{"formula": "trigonal SnSeS", "sg": "P3m1", "case": "4:4 superlattice", "xc": "HSE06+D3", "calculated band gap [eV]": 1.32, "experiment": "SnSeS (alloy, P-3m1): band gap 1.59 eV (nanostructure, diffuse reflectance)"}
{"formula": "tetragonal La2Lu2Si2O", "sg": "I4/mmm", "xc": "HSE12s", "calculated band gap [eV]": 0.00}
{"formula": "NbS2H", "case": "two-dimensional structure, bilayer, 180° twist, S on top of S", "xc": "r2SCAN+rVV10", "calculated band gap [eV]": 2.32}
{"formula": "monoclinic MgZnSbN3", "sg": "Cm", "case": "1:1 superlattice", "xc": "PBE0", "calculated band gap [eV]": 2.79}
{"formula": "A15 V3Pd", "xc": "HSE06", "calculated band gap [eV]": 0.00, "experiment": "band gap 0 eV (A15, a metal, no gap)"}
{"formula": "tetragonal LaPt2Ga2", "sg": "P4/nmm", "xc": "r2SCAN", "calculated band gap [eV]": 0.00}
{"formula": "monoclinic NbSeS", "sg": "C2/m", "xc": "rev-vdW-DF2", "calculated band gap [eV]": 0.00}
{"formula": "orthorhombic Pd2AlCu", "sg": "Pmma", "case": "2:2 superlattice", "xc": "r2SCAN", "calculated band gap [eV]": 0.00}